First-principles data

HSE06@PBE run on ordered Mg0.375Zn0.625O [P3m1, No. 156], applied [11-20]–[0001] shear of +1.5% finished: calculated band gap = 3.14 eV
PBE0 run on YNbO4 [P-4m2] finished: calculated band gap = 3.85 eV; vs measured: YNbO4 (C2/c): band gap 4.1 eV (powder, absorption edge and luminescence excitation)
PBEsol run on HfTaAl3C4 [P-6m2, No. 187] finished: theoretical density = 7.973 g/cm3, mean NN distance = 2.068 Å, cell length a = 3.292 Å, c-axis lattice parameter = 21.68 Å, avg. NN distance at the Ta site (6 neighbors) = 2.314 Å
PBE run on HfW2MoN4 [P3m1, No. 156], applied [1-100]–[11-20] shear of +3% finished: mean NN distance = 2.193 Å, minimum first-shell distance around Hf = 2.258 Å, distance from Hf to its farthest first-shell neighbor = 2.286 Å
r²SCAN run on SrCaNCl [R3m, No. 160] finished: effective mass of electrons = 0.58 mₑ
rigid-ion Morse (force field) run on ordered Zr0.75Ti0.25O2 [Pmm2, No. 25] finished: atomic volume = 11.3 A^3/atom
PBE run on MnNi2O4 [Fd-3m, No. 227] (remark: not the ground state; doubtful: it includes the strain energy of another functional's geometry) finished: formation energy = -1.03 eV atom⁻¹
PBEsol run on Li12Ga4SO11 [Amm2, No. 38] finished: wavenumber of the lowest-lying optical phonon at the Brillouin zone centre (negative if imaginary) = -93.02 cm⁻¹
MACE-MPA-0 (machine-learned potential) run on MoNbN [P3m1, No. 156] (remark: without LO-TO splitting) finished: top zone-centre optical mode = 495 cm⁻¹
PBE+D3(BJ) run on CuSbCl4 [C2/m, No. 12] finished: atomic volume = 24.5 A^3/atom
PBEsol run on K2LiVS4 [Fddd, No. 70] finished: distance from V to its farthest first-shell neighbor = 2.148 Å
revTPSS run on HfTa5C6 [P-3m1, No. 164] finished: DOS within ~0.4 eV of EF = 0.293 states/eV per atom
PET-OMAD-S (machine-learned potential) run on titanium(III) orthophosphate [Cmcm, No. 63], +1% equibiaxial strain in (010) finished: atomic volume = 10.7 A^3/atom; vs measured: unstrained TiPO4 (Cmcm): volume 11.09 Å³/atom (diffraction)
PBE+U run on Ag2TiCrO4 [Imma] finished: cell length a = 6.048 Å, lattice parameter b = 10.57 Å, c-axis lattice parameter = 6.343 Å
PBE run on wurtzite indium(III) nitride [P6_3mc, No. 186] (remark: doubtful) finished: shear modulus (VRH average) = 52.25 GPa, Young's modulus (Voigt–Reuss–Hill average) = 137.2 GPa, elastic stiffness constant C11 = 198.8 GPa, elastic stiffness constant C12 = 95.04 GPa, elastic stiffness constant C13 = 76.38 GPa, elastic stiffness constant C33 = 207.9 GPa; vs measured: C12 104 GPa (wurtzite, 300 K); InN (P63mc): C11 225 GPa (film, grazing-incidence inelastic x-ray scattering), C13 108 GPa (film, grazing-incidence inelastic x-ray scattering), C33 265 GPa (film, grazing-incidence inelastic x-ray scattering)
PBEsol run on K3TaO8 [I-42m, No. 121], +1.5% (001) biaxial strain, out-of-plane dimension fixed (remark: without LO-TO splitting) finished: top zone-centre optical mode = 898 cm⁻¹; vs measured: unstrained K3TaO8 (I-42m): highest zone-centre phonon 833 cm⁻¹ (powder, room-temperature Raman)